## PbO [P4/nmm], freestanding sheet, 2 layers thick
r²SCAN+rVV10 results
IP: 4.54 eV

## Al2AsBi(11-20) surface [P3m1], 12.8 Å thin film
AM05 results
IP: 4.21 eV

## Al2PAs(11-20) surface [R3m], 7.9 Å thin film
DFT (LDA) results
IP: 5.57 eV

## InGaS2, sheet
HSE06@PBE results
remark: doubtful
IP: 6.94 eV

## CdZnSSe [R3m], (11-20) surface, 10.0 Å film
PBE+D3(BJ) results
IP: 5.70 eV

## SnGe(11-20) surface [R-3m], 4.3 Å thick hydrogen-passivated film
DFT (LDA) results
IP: 5.07 eV

## Be3ZnSTeSe2(010) surface [Cm], 11.4 Å thin film
r²SCAN+D4 results
IP: 6.10 eV

## vacancy-ordered double perovskite Cs2SnCl6(111) surface [Fm-3m], 12.4 Å thin film
PBEsol+D3(BJ) results
IP: 6.79 eV

## cinnabar-type CdTe [P3221], (10-10) surface, 13.3 Å film
WC results
IP: 4.62 eV
experiment: CdTe (F-43m): ionisation energy 5.9 eV (sum of gap and electron affinity)

## LaOI [P4/nmm], freestanding sheet, 2 layers thick
DFT (LDA) results
IP: 6.73 eV

## rock salt CaO(110) surface [Fm-3m], 6.8 Å thin film
DFT-r2SCAN results
IP: 3.85 eV

## Sn2SiGe3(11-20) surface [P3m1], 8.5 Å thick hydrogen-passivated film
WC results
IP: 4.49 eV

## NaSb(001) surface [P2_1/c], 11.0 Å thin film
DFT-PBEsol results
IP: 3.49 eV

## Cu2CdTiS4 [I-42m], (100) surface, 8.2 Å film
DFT-PBEsol results
IP: 6.12 eV

## CdZnS2, (11-20) slab, thickness t ≈ 8 Å (ordered-cell indices)
PBE+D3(BJ) results
IP: 6.07 eV

## In3GaSe4, sheet
DFT-PBE results
remark: doubtful
IP: 5.96 eV

## polar orthorhombic ZrO2(010) surface, 10.2 Å thin film
DFT-r2SCAN results
IP: 7.33 eV

## GaSb-I(110) surface, 6.6 Å thin film
DFT-HSE06 results
IP: 4.98 eV
experiment: ionisation energy 4.91 eV ((110) face)

## In6As3SbP2(10-10) surface [P31m], 19.3 Å thin film
DFT-PBEsol results
IP: 4.88 eV

## HfO2(100) surface [P4_2/nmc], 10.8 Å thin film
DFT-PBE results
IP: 5.83 eV

## MgGeBr6 [R3], freestanding sheet, number of layers: 1
PBE+D3(BJ) results
IP: 7.08 eV

## GaAlNAs(11-20) surface [P3m1], 5.3 Å thin film
DFT (LDA) results
IP: 5.28 eV

## Pb2STe [R-3m], (11-20) surface, 4.4 Å film
DFT-PBE results
IP: 4.85 eV

## β-NaFeO2-type MgSiN2(010) surface, 9.7 Å thin film
DFT-PBE results
IP: 5.47 eV